First-principles data

hcp Ru in P63/mmc by GFN1-xTB (tight binding) => volume 14.1 Å3/atom; vs experiment: volume 13.55 Å³/atom (diffraction)
wurtzite cadmium telluride by DFT-LDA => volume 33.6 Å3/atom; vs experiment: CdTe (F-43m): volume 34.01 Å³/atom (diffraction)
palladium by DFT (PBE) => volume 15.5 Å3/atom; vs experiment: volume 14.75 Å³/atom (diffraction)
AlB3P4 in P-43m by PET-OMat-S (machine-learned potential) => volume 14.0 Å3/atom